Crystal; Space group; Case; Method; Remark; Result; observed
α-Zr; P63/mmc; -; PBEsol; -; formation energy per atom 0.00 eV atom⁻¹; -
wolframite NiWO4; -; -; r²SCAN; -; "elastic shear modulus 75 GPa; Young's modulus E 196 GPa"; -
cubic As4 Si3 (100) surface; P-43m; -; r²SCAN; -; γ_surf 0.64 J/m^2; -
rhombohedral C5 Ta2 Zr3 (10-110) surface; R-3m; -; r²SCAN; -; r²SCAN ΔE_ads(F) -1.377 eV; -
rhombohedral Ba1 O3 Zr1; R-3; -; r²SCAN; -; formation energy per atom -3.47 eV atom⁻¹; Ba1 O3 Zr1 (cubic perovskite, Pm-3m): formation enthalpy -1779 kJ/mol (powder, 298.15 K, bomb calorimetry)
trigonal Bi2 Mg4 O9; P-3c1; interstitial iron atom (Fe_i); r²SCAN; may include the filling of a band; binding energy Eb of one inserted Fe atom 0.65 eV; -
monoclinic Al4 Ca1 O7; C2/c; -; r²SCAN; -; volume per atom 12.4 Å3/atom; volume 12.32 Å³/atom (diffraction)
LiAg23S8F8; P1; -; r²SCAN; -; volume per atom 17.8 Å3/atom; -
spinel MgSc2Se4; -; -; the study of doping limits (r2SCAN, against HSE06's band edges); -; "n-type doping limit below the conduction band minimum -0.34 eV; p-type dopability limit above the valence band edge -0.02 eV"; -
cubic Ir4 Mg1 Sc3; Im-3m; face: (1 1 0); a learned potential, on slabs that it relaxed and DFT didn't; -; "area-weighted surface energy of the Wulff shape (MLIP-relaxed slabs, no DFT relaxation) 2.58 J/m^2; Wulff area fraction of the main facet family from slabs relaxed with a machine-learning potential but not with DFT 55 %; flatness of the equilibrium crystal shape from slabs relaxed with a machine-learning potential rather than DFT 1; equilibrium morphology elongation (slabs optimised with an ML potential, not with DFT) 1; sphericity Ψ of the Wulff construction from slabs optimized with a machine-learned interatomic potential and not with DFT 0.97; area fraction of {110} facets in the Wulff shape (MLIP-relaxed slabs, no DFT relaxation) 55 %"; -
cubic Al1 Co1 Si1; F-43m; -; r²SCAN; -; volume per atom 13.5 Å3/atom; -
triclinic Li3 Mn1 Nb4 O12; P1; -; r²SCAN; -; bulk modulus K 138 GPa; -
triclinic Hg3 Mg8 Rh1 S12; P1; -; r²SCAN; -; bulk modulus K 60 GPa; -
trigonal Fe1 La1 O6 Te1 (10-12) surface; P-31c; -; r2SCAN+U; with the H2O split; "adsorption energy for H2O bound to a cationic metal or metalloid centre -1.35 eV; CO adsorption energy minus H2O adsorption energy on a metal/metalloid cation 0.99 eV"; -
rhombohedral Hf3 N4 Sr1; R-3m; -; r²SCAN; -; total magnetic moment per atom 0.00 μB/atom; -
B2 FeCo (210) surface; -; -; r²SCAN; -; γ_surf 2.92 J/m^2; -
trigonal Bi1 Mg3 Sb1 (11-20) surface; P3m1; -; r²SCAN; on (11−20), next to Mg and Sb; "kinetic barrier to dissociation of surface-bound H2 with the r2SCAN meta-GGA 0.86 eV; r2SCAN E_act for surface dissociation of H2 (gas-phase initial state) 0.704 eV; E_ads(dissociated H2, adjacent fragments, r2SCAN) 0.29 eV; TS energy for H2 bond scission calculated with the r2SCAN meta-GGA 0.70 eV"; -
orthorhombic Ga2 Pd1 Zr1 (112) surface; Cmcm; -; r²SCAN; -; work function 4.29 eV; -
cubic Ca1 F6 Ge1; Fm-3m; -; r²SCAN; -; volume per atom 16.5 Å3/atom; -
monoclinic N1 O32 Sn3 Ti12 (100) surface; C2; -; r²SCAN; -; γ_surf 1.50 J/m^2; -
CaZrV2O8; I-4; -; r²SCAN; -; bulk modulus K 158 GPa; -
triclinic Al1 Ga7 O12; P-1; -; HSE06; -; formation energy per atom -2.11 eV atom⁻¹; -
monoclinic Co1 Hf2 P1; P21/m; -; r²SCAN; -; "volumetric mass density 11.60 g cm⁻³; E_compound − E_competing phases 14 meV/atom; atomisation energy per atom 6.17 eV atom⁻¹; D(EF) 0.59 per eV per atom"; -
Ba2Mg3Si4; C2/m; -; r²SCAN; the magnetic order is undecided; "largest local moment 0.05 Bohr magnetons; saturation magnetisation μ_0M_s 0.03 T; modulus of the electron spin polarization P(EF) 32 %"; -